Calculated properties

Calculations on Sr3Ag3In8 (Immm) with r2SCAN meta-GGA yield a modulus of rigidity (G) of 30 GPa and an E of 76 GPa.
With r2SCAN+D4, we obtain for ScAsTe (Pnma) a modulus of rigidity (G) of 50 GPa and an E of 123 GPa.
Calculations on Ta3C2 (Immm) with r2SCAN meta-GGA yield a modulus of rigidity (G) of 147 GPa and an E of 373 GPa.
With r2SCAN meta-GGA, we obtain for Tc3Si (P4/mmm) a modulus of rigidity (G) of 135 GPa and an E of 351 GPa.
Calculations on Fe4Rh3 (R-3m) with r2SCAN meta-GGA yield a modulus of rigidity (G) of 55 GPa and an E of 152 GPa.
Calculations on Ca2Ga2S5 (P-3m1) with r2SCAN+rVV10 yield a modulus of rigidity (G) of 23 GPa and an E of 60 GPa.
Calculations on Y5Si2Te2 (Cmce) with r2SCAN meta-GGA yield a modulus of rigidity (G) of 38 GPa and an E of 94 GPa.
Calculations on GeAs4Te8 (F-43m) with r2SCAN+rVV10 yield a modulus of rigidity (G) of 9 GPa and an E of 25 GPa.
With r2SCAN meta-GGA, we obtain for TbCu3Te3 (Pnnm) a modulus of rigidity (G) of 33 GPa and an E of 82 GPa.
Calculations on Ti6Ge5 (Ibam) with r2SCAN meta-GGA yield a modulus of rigidity (G) of 92 GPa and an E of 227 GPa.
With r2SCAN+rVV10, we obtain for NaErP2S6 (P-1) a modulus of rigidity (G) of 19 GPa and an E of 48 GPa.
With r2SCAN+U, we obtain for LiMnO2 (Pmmn) a modulus of rigidity (G) of 76 GPa and an E of 187 GPa.
With DFT (PBEsol), we obtain for ε-Fe2N-type W2C a modulus of rigidity (G) of 181 GPa and an E of 465 GPa. In experiments on it, the Young's modulus is 444 GPa (polycrystal, extrapolated to zero porosity from the density dependence).
Calculations on NdMgNi4H4 (Pmn21) with r2SCAN meta-GGA yield a modulus of rigidity (G) of 52 GPa and an E of 136 GPa.
Calculations on La4Mg3O9 (Cc) with r2SCAN meta-GGA yield a modulus of rigidity (G) of 42 GPa and an E of 111 GPa.
With r2SCAN+rVV10, we obtain for BeIn2Te4 (I-4) a modulus of rigidity (G) of 20 GPa and an E of 50 GPa.